{"formula": "ordered CoGe₀.₂₅Si₀.₇₅", "sg": "R3", "case": "(101̄0) in-plane biaxial strain of -2.4%", "xc": "MACE-MPA-0 (machine-learned potential)", "volume [Å³ per atom]": 10.8}
{"formula": "LuTiAl₂O₆", "sg": "P4/mmm", "case": "P = 6 GPa", "xc": "PET-OMat-S (machine-learned potential)", "volume [Å³ per atom]": 9.5}
{"formula": "BeMnN₂", "sg": "P6₃/mmc", "xc": "TPSS", "density of states within about 0.2 eV of the Fermi level [states/eV per atom]": 0.337, "spin polarisation near the Fermi level [%]": 96.38, "largest spin moment on one atom [μB]": 1.064}
{"formula": "Hf₃Fe₆Sn₂C", "sg": "P3̄m1", "xc": "SevenNet-l3i5 (machine-learned potential)", "formation energy [eV per atom]": 0.05}
{"formula": "InGaO₃", "sg": "Cm", "case": "+2% [010] uniaxial strain", "measured": "unstrained InGaO3 (P63/mmc): volume 11.42 Å³/atom (diffraction)", "xc": "SevenNet-0 (machine-learned potential)", "volume [Å³ per atom]": 12.9}
{"formula": "MgNiCr₄O₈", "sg": "F4̄3m", "case": "(111)-plane biaxial strain: +3.6%, cell clamped out of plane", "xc": "PBEsol", "mean distance to the nearest neighbour [Å]": 2.005, "shortest distance from O to its first shell of neighbours [Å]": 1.988, "longest distance from O to its first shell of neighbours [Å]": 2.056}
{"formula": "WSSe", "case": "free-standing 2D crystal, in the TiSSe lattice", "xc": "PBEsol", "remark": "doubtful", "electron affinity [eV]": 4.75}
{"formula": "L12 Pt₃Fe", "xc": "PBEsol", "remark": "not the ground state; without LO-TO splitting", "highest zone-center phonon [cm⁻¹]": 195}
{"formula": "HfZr₄C₂N₃", "sg": "R3̄m", "case": "+3.6% strain along [0001], no Poisson relaxation", "xc": "PBE", "density of states within about 0.2 eV of the Fermi level [states/eV per atom]": 0.268, "energy relative to the unstrained cell [meV/atom]": 20.68, "uniaxial stress, positive in tension [GPa]": 14.47}
{"formula": "RuCuAl4", "sg": "P4/mmm", "xc": "LDA", "density of states within about 0.2 eV of the Fermi level [states/eV per atom]": 0.347}
{"formula": "thorianite (ThO₂)", "case": "(001) in-plane biaxial strain of -1%", "xc": "PBEsol+D3(BJ)-ATM", "remark": "doubtful", "electron effective mass [electron masses]": 1.40}
{"formula": "K₂TaNbO₆", "sg": "R3m", "xc": "r²SCAN", "volume [Å³ per atom]": 12.9}